* KHfS₂ (P6₃/mmc): GGA-PBE maximum magnetic moment on an individual atom 0.14 μ_B, μ0M 0.05 T, Fermi-level spin polarization magnitude 30 %, energetic preference for ferromagnetism over the lowest-lying alternative ordering 2 meV per magnetic atom
* SrSnO3 (R-3c): r²SCAN static relative permittivity 21 [experiment: SrSnO3 (Pnma): static permittivity 12 (ceramic)]
* SrAlGeH (P3m1): r²SCAN E_form -0.6 eV per atom
* LiInSnTe₄ (I4̄): DD-RSH-CAM with spin-orbit coupling calculated difference between the lowest direct and fundamental band gaps (E_dir − Eg) in DD-RSH-CAM 0.28 eV
* ZrCo₂B₂ (I4/mmm): GGA-PBEsol electron-phonon resistivity at 300 K 8 μΩ-cm
* Sc₄NI₅ (C2/m): r²SCAN+rVV10 calculated Eg 0.0 eV
* strontium fluoride (Pnma): HSE volume 15 Å^3/atom [experiment: SrF2 (Fm-3m): volume 15.54 Å³/atom (diffraction)]
* VMnGe (Pnma): r²SCAN volume 14 Å^3/atom
* CuPt-ordered InGaP2 (R3m): r²SCAN+rVV10 highest hole effective mass in any crystal direction 1.19 mₑ, energy separation between the highest and second-highest valence bands at the VBM k-point 0.00 eV, closest approach in energy of the next band to the lowest conduction band in the vicinity of the CBM 0.98 eV, minimum VB1–VB2 splitting over states near the VBM 0.00 eV, energy separation between the CBM and the opposite-spin conduction band edge 0.00 eV, splitting between the spin-up and spin-down valence band maxima 0.00 eV
* Y₃PbN (Pm3̄m): GGA-PBEsol ρel-ph (T = 300 K, lowest-resistivity direction) 36.58 μΩ-cm, ρ_max/ρ_min over crystal directions 1.00, Ziman resistivity ρe-ph at T = 77 K 6.24 μΩ-cm, relative temperature coefficient of the electron-phonon resistivity, d(ln ρ)/dT, at 300 K 0.37 % per K, τ_Drude(300 K) 8.2 fs, Drude plasma frequency ωp from PBEsol 4.03 eV
* monoclinic Er₄Al₂O₉: HSE (remark: 4f levels left out) calculated Eg (direct) 5.97 eV
* Li₂BaSrF₆ (Fm3̄m): HSE calculated Eg 9.1 eV